Computed values

[MACE-MPA-0 (machine-learned potential)] In5Ga2P6As [P1], neutral In vacancy (site 2 of 5), 28-atom cell, from the pure elements: defect formation energy = 2.76 eV
[DFT-PBEsol] Sc₅CN₄ [#87] (remark: without LO-TO splitting): top optical phonon = 547 cm⁻¹
[DFT-r2SCAN] (0001)-oriented Fe₂Ni₇ surface [#162], 18.1 Å slab: surface energy = 2.00 J/m²
[HISS+SOC] (010)-oriented InGa₄NAs₄ surface [#8], 7.8 Å slab: ionization potential = 5.71 eV
[HSE06+D3(BJ)] VMo₂TaS₈ [#25], Cr incorporated on the Mo sublattice (Cr_Mo) (site 2 of 2), 1 out of 4 (remark: doubtful: the cells may be in different spin or electronic states, so their differences needn't come from the stated change): density of states within about 0.4 eV of the Fermi level = 0.146 states/eV per atom
[DFT-PBEsol] cristobalite-like germanium(IV) selenide [#122], Zn incorporated on the Ge sublattice (ZnGe), x_Zn = 6.25% (remark: doubtful: the moment doesn't fit the electron count, so bands are partly filled on this k-mesh): net spin moment of the cell = 1.744 μB, largest spin moment on one atom = 0.136 μB
[vdW-DF3-opt1] LiNbO3-type zinc tin trioxide [#161]: calculated widest gap near the Fermi level = 1.307 eV, calculated gap between filled and empty levels = 1.307 eV [expt.: band gap = 3.4 eV]
[DFT (LDA)] Ir6Zn3Al2Ga [Cmmm] (remark: doubtful: it includes the strain energy of another functional's geometry): energy of formation = -0.52 eV per atom
[PET-OMAD-S (machine-learned potential)] Li₄SnPbS₄Se₂ [#8]: energy of formation = -0.79 eV per atom
[DFT (LDA)] TeAs₂ [#164], neutral As vacancy defect (VAs) (site 1 of 3), supercell size: 63 atoms, chemical potential limit: Te-rich (remark: doubtful): defect formation energy = 1.51 eV
[MACE-MPA-0 (machine-learned potential)] Sr₃Ni₄Ge₄ [#217], neutral antisite Ge on the Ni sublattice (GeNi), 33-atom cell, μi = μi(pure element): defect formation energy = 0.98 eV
[WC] BeZnS2 [Pmn21], (010) surface, 14.5 Å film: ionization potential = 5.94 eV
[r2SCAN0+SOC] spinel ZnGa2O4 [Fd-3m], Ca substituting for Zn, 1 in 8: calculated widest gap near the Fermi level = 5.529 eV, calculated gap between filled and empty levels = 5.529 eV
[DFT-HSE06] Sc₈BiSb₅ [#82], Sn incorporated on the Sb sublattice (SnSb) (site 1 of 2), 1 out of 10 (remark: doubtful: it includes the strain energy of another functional's geometry): substitution energy = 0.63 eV
[MS-PBEl] MgSO4 [I-4], (100) surface, 5.2 Å film (remark: doubtful: it includes the strain energy of another functional's geometry): surface energy = 0.29 J/m²
[HSE12s] Hf₃TiSe₆Te₂ [#10]: density of states within about 0.4 eV of the Fermi level = 0.157 states/eV per atom
[HSEsol] Ta₂PdAl₃ [#194]: density of states within about 0.4 eV of the Fermi level = 0.290 states/eV per atom
[DFT-HSE06] MgPt2Zn2Ga2 [R-3m], (11-20) surface, 4.3 Å film: work function = 4.02 eV
[PET-OMAD-S (machine-learned potential)] Pd₂AuIn [#123], neutral interstitial H atom (Hᵢ), 32-atom cell, μi = μi(pure element): defect formation energy = 0.07 eV
[r2SCAN+D3(BJ)-ATM] VAlO3 [P21/m], (010) surface, 12.2 Å film (remark: not the ground state): net moment = 0.40 μB per atom
[TM] rubidium indium molybdate [#164], neutral native Rb interstitial (Rbᵢ), calculated in a cell of 36 atoms: net spin moment of the cell = 1 μB, largest spin moment on one atom = 0.142 μB
[DFT-PBEsol] zinc silicon diphosphide [#5]: bulk modulus = 93 GPa [expt.: ZnSiP2 (I-42d): bulk modulus = 97.5 GPa (powder)]
[vdW-DF-cx] CaCuO₂ [#123], Ta incorporated on the Ca sublattice (TaCa), 1 out of 8: density of states within about 0.4 eV of the Fermi level = 0.197 states/eV per atom
[OFR2] PtAu2Cu4 [I4/mmm], neutral Cu interstitial, 28-atom cell, from the pure elements (remark: doubtful: it includes the strain energy of another functional's geometry): defect formation energy = -0.45 eV